Computed values

Task: estimate the r²SCAN result for Cu2O [Imma] (+1% biaxial strain in the (010) plane).
Answer: atomic volume 13 Å^3/atom
In experiments on unstrained Cu2O (Pn-3m), the volume is 12.96 Å³/atom (diffraction).

Task: estimate the PBEsol+DMFT result for Sc2Ni2Zn [Immm] (-0.75% biaxial strain in the (010) plane).
Answer: largest local d moment surviving at long times in the paramagnet 0.027 μB, largest instantaneous d-shell moment m_inst 0.986 μB and quasiparticle mass enhancement factor m*/mb 1.079

Q: What does r²SCAN give for Mg2Pb3GeSn2S8 [C2/m]?
A: The calculated bandgap energy is 0.2 eV.

Task: estimate the r²SCAN result for RhPt2NiAl4 [Cmmm].
Answer: mass per unit volume 10.19 g/cc, mean distance to the closest neighbouring atom 2.551 Å, cell length a 6.109 Å, unit-cell parameter b 12.09 Å, cell length c 2.911 Å and ⟨dNN⟩ (Rh site, 14-fold coordination) 2.753 Å

Task: estimate the GGA-PBEsol result for InAlP2 [P3m1].
Answer: atomic volume 23 Å^3/atom

Q: What does GGA-PBEsol give for ZrRuSi [P-62m] (+1.5% uniaxial strain along [11-20])?
A: The mean density of states in a window of roughly ±0.2 eV centred on EF is 0.477 states/eV per atom, the strain energy per atom is 2.806 meV per atom and the uniaxial stress (tension positive) is 3.903 GPa.

Q: What does r²SCAN give for rhombohedral S [R-3] (+0.75% biaxial strain in the (0001) plane)?
A: The calculated direct band gap is 2.553 eV.

Q: What does Vashishta (force field) give for SiO2 [P6322] (-1% uniaxial strain along [1-100])?
A: The atomic volume is 15 Å^3/atom.
Experimentally, unstrained SiO2 (P3221) has a volume of 12.55 Å³/atom (diffraction).